{"formula": "UIr", "sg": "P2_1/c, No. 14", "xc": "optPBE-vdW", "total magnetic moment per atom [μB/atom]": 0.67, "lab value": "net moment = 0.25 μB/atom"}